DFT results

At the r²SCAN level, Sc3RhPd2Al3 (space group P-62m) shows a formation energy of -0.9 eV per atom.
According to r²SCAN, CaIrF₆ (space group R-3, rhombohedral) has a formation energy of -2.6 eV per atom.
At the r2SCAN+rVV10 level, AgAuSe3 (space group C2/c) (no spin) shows a formation energy of 0.1 eV per atom.
At the r²SCAN level, ScZrPd (space group I4mm, tetragonal) shows a formation energy of -0.5 eV per atom.
At the PBE level, ZrIr (space group Cmcm, orthorhombic) shows a formation energy of -0.9 eV per atom.
At the r²SCAN level, Ir3Si (space group Pnma) shows a formation energy of -0.3 eV per atom. In the lab, Ir3Si (I4/mcm) shows a formation enthalpy of -36.7 kcal/mol, or -0.398 eV/atom (298 K).
According to r2SCAN+rVV10, SrCa₂Br₆ (space group Pbca, orthorhombic) has a formation energy of -2.3 eV per atom.
According to HSEsol, Sc₂BrCl₂ (space group C2/m, monoclinic) has a formation energy of -1.8 eV per atom.
At the PBE level, NbMoB2 (space group Amm2) shows a formation energy of -0.7 eV per atom.
At the r²SCAN level, LiCeOs₂B₈ (space group Amm2, orthorhombic) shows a formation energy of -0.4 eV per atom.
At the r2SCAN+U level, Ba₄Co₃O₉ (space group Cm, monoclinic) shows a formation energy of -2.1 eV per atom.
At the r²SCAN level, CsCH₃ (space group P6₃mc, hexagonal) shows a formation energy of -0.2 eV per atom.
At the r²SCAN level, GdZrAu₂Ga₂ (space group P-6m2, hexagonal) shows a formation energy of -0.8 eV per atom.
According to r2SCAN+rVV10, CaMg₅As₄ (space group P-3m1, trigonal) has a formation energy of -0.9 eV per atom.
According to r²SCAN, Th₃GeO₄ (space group R-3m, rhombohedral) has a formation energy of -3.3 eV per atom.
According to PBE+D3, vanadium diiodide (VI₂) (space group Pnma, orthorhombic) has a formation energy of -0.4 eV per atom. Experimentally, VI2 (P-3m1) has a formation enthalpy of -60.1 kcal/mol, or -0.869 eV/atom (298 K).
At the r²SCAN level, Rb₃LuF₆ (space group Fm-3m, cubic) shows a formation energy of -3.5 eV per atom.
At the r²SCAN level, RaCu₂S₂ (space group Fmmm, orthorhombic) shows a formation energy of -1.0 eV per atom.
According to r²SCAN, HfMoP (space group P-62m) (no spin) has a formation energy of -1.0 eV per atom.
According to r²SCAN, elpasolite Rb₂NaCrF₆ has a formation energy of -3.2 eV per atom.
According to r²SCAN, Pt3Zn3Sn4 (space group Im-3m) has a formation energy of -0.4 eV per atom.
According to r2SCAN+rVV10, MgAl₂Te₄ (space group I-4, tetragonal) has a formation energy of -0.7 eV per atom.
At the r2SCAN+D4 level, zirconium trichloride (ZrCl₃) (space group P6₃/m, hexagonal) shows a formation energy of -2.0 eV per atom. Experiment gives ZrCl3 (phase not stated) a formation enthalpy of -179 kcal/mol (single crystal, 298.15 K).
According to r²SCAN, K₂Ca₈O₉ (space group R-3m, rhombohedral) has a formation energy of -2.8 eV per atom.
At the r2SCAN+rVV10 level, K₂AgCuCl₆ (space group P2₁/c, monoclinic) shows a formation energy of -1.4 eV per atom.
According to r²SCAN, zinc-blende cobalt monoxide (space group F-43m, cubic) has a formation energy of -1.1 eV per atom. As measured, CoO (Fm-3m) has a formation enthalpy of -237.9 kJ/mol.
At the HSEsol level, NaLaS2 (space group R-3m) shows a formation energy of -2.0 eV per atom.
According to r2SCAN+rVV10, SrV₂F₁₂ (space group P-4m2, tetragonal) has a formation energy of -3.2 eV per atom.
According to r²SCAN, Ra3FeO5 (space group Ibam) has a formation energy of -2.4 eV per atom.
At the r²SCAN level, Cr₂SiB₂ (space group Pmmn, orthorhombic) (NM calculation) shows a formation energy of -0.3 eV per atom.
At the r²SCAN level, Nb₃Co₃Be₂P (space group P-62m, hexagonal) shows a formation energy of -0.4 eV per atom.
At the r²SCAN level, FeV2S4 (space group C2/m) shows a formation energy of -1.0 eV per atom.